| Compound | Symmetry | System | experiment | Method | Remark | Result |
|---|---|---|---|---|---|---|
| sapphire (aluminum(III) oxide) | - | - | bulk modulus = 253 GPa (corundum, isothermal, ruby, powder XRD) | r2SCAN0 | - | bulk modulus 273 GPa |
| ScNi | Pm-3m | - | formation enthalpy = -89.3 kJ/mol (give or take 0.024, by direct synthesis calorimetry) | PBE | - | energy of formation -0.51 eV/atom |
| hexagonal Pb3Zr5 | P6_3/mcm | - | formation enthalpy = -404 kJ/mol (give or take 0.032, by direct synthesis calorimetry) | PBE | - | energy of formation -0.26 eV/atom |
| beta-brass (ZnCu) | - | - | shear modulus = 36.9 GPa (298 K, Hill average of single-crystal elastic constants, ultrasonic), Poisson's ratio = 0.356 (298 K, adiabatic, Hill average of single-crystal elastic constants, ultrasonic), C11 = 129.1 GPa (experiment), C12 = 110 GPa (B2, single crystal, 298 K); ZnCu (bcc): Young's modulus = 98.067 GPa (polycrystal) | LDA | - | isotropic shear modulus 39.1 GPa; isotropic Young's modulus 108 GPa; isotropic Poisson's ratio 0.384; elastic constant C11 163 GPa; elastic constant C12 152 GPa; elastic constant C13 152 GPa |
| hexagonal Ni3Ce7 | P6_3mc | - | - | vdW-DF-cx | it relaxed far from the starting structure | lattice constant a 9.339 Å; lattice constant c 5.882 Å |
| rock-salt CrN | Fm-3m | - | volume = 8.92 Å³/atom (diffraction) | r2SCAN+D3 | - | volume 8.8 Å³/atom |
| Er-211 (Er-211) | - | - | static permittivity = 13.5 (ceramic, microwave frequency) | LDA | - | static permittivity 20.6 |
| monoclinic NbInCa2O6 | P2_1/c | - | Ca(In0.5Nb0.5)O3 (alloy, perovskite): static permittivity = 30 (ceramic, microwave frequency) | PBE0 | - | static permittivity 28.5 |
| rhombohedral samarium metal | - | - | - | revTPSS | 4f moments left out | net moment 0.00 μB/atom |
| monoclinic WO2 | P21/c | - | a = 4.86, c = 2.77 Å (distorted rutile, rutile-type tetragonal cell of distorted structure, on the paper's own axes) | PBE0 | - | lattice constant a 5.539 Å; lattice constant b 4.913 Å; lattice constant c 5.666 Å; cell angle β 121.03 degrees |
| cubic cobaltosic oxide | Fd-3m | - | highest zone-centre phonon = 691 cm⁻¹ (normal cubic spinel, Raman) | r2SCAN+D3 | D3 may have made this false; without LO-TO splitting | top optical phonon 694 cm-1 |
| monoclinic orthophosphoric acid | P2_1/c | - | volume = 9.01 Å³/atom (295 K, diffraction) | revPBE+D3 | - | volume 10.1 Å³/atom |
| tetragonal thallium monosulfide | I4/mcm | structure from r2SCAN with the rVV10 vdW correction | TlS (α-NaFeO2 type, R-3m): optical gap = 1.0 eV (normal conditions, approximate, optical absorption) | r2SCANh | - | computed least direct gap 1.67 eV |
| Cr3Si-type triniobium aluminide | - | - | - | revPBE | - | net moment 0.00 μB/atom |
| zircon-type terbium orthovanadate | - | - | C11 = 240 GPa, C12 = 55 GPa | r2SCAN | - | isotropic shear modulus 52.7 GPa; elastic constant C11 256 GPa; elastic constant C12 50.1 GPa; elastic constant C13 90.7 GPa; elastic constant C33 326 GPa; elastic constant C44 48.7 GPa |
| C15 Ir2Sc | - | - | a = 7.346 Å (C15 Cu2Mg type) | revTPSS | - | lattice constant a 7.330 Å |